DFT results

When an isolated sheet of ZrGeSeTe3 in Cmc21, No. 36 (2L) is calculated with DFT (LDA), the electron band mass is 0.41 m0. When Pb_In in Ti2NbIn in Fm-3m, No. 225 (1 out of 8) is calculated with DFT-r2SCAN, the cell length a is 6.601 Å, the average of the 8 shortest interatomic distances from the doping site is 2.882 Å and the per-atom volume change ΔV/V_0 is 0.280 %. We ran DFT-PBEsol on a (110) slab of Ti3In in Fm-3m, No. 225 (9.3 Å slab) (remark: doubtful: the cells may differ in a second way, such as a distortion that only some of them made, so their differences needn't come from the stated change) and found that its magnetic moment is 0.14 Bohr magnetons per atom. We ran DFT-PBEsol on Ba2NH in P-3m1, No. 164 and found that its V/N is 21.8 A^3/atom. Measurements on Ba2NH (R-3m) find a volume of 23.97 Å³/atom (293 K, diffraction). We ran DFT-HSE06 on Sr_Ba^{×} in Ba3SrAu4 in Im-3m, No. 229 (32-atom cell, μ_i = μ_i(pure element)) (remark: doubtful: it includes the strain energy of another functional's geometry) and found that its energy of formation is -0.01 eV. We ran BLYP on a (101) slab of AgIn8 in I4/mmm, No. 139 (8.2 Å slab) (remark: doubtful) and found that its electronic density of states near the Fermi level (within about 0.2 eV) is 0.355 states/eV per atom. When Sn substituting for Nb in NbMo3 in P4/mmm (1 in 8) is calculated with DFT-r2SCAN, the electronic density of states near the Fermi level (within about 0.4 eV) is 0.589 states/eV per atom. When Ni_Cu (site 2 of 4) in SrCa3Cu4 in P3m1, No. 156 (1 out of 16) is calculated with DFT-HSE06 (remark: doubtful: it includes the strain energy of another functional's geometry), the ΔE_sub is 0.05 eV.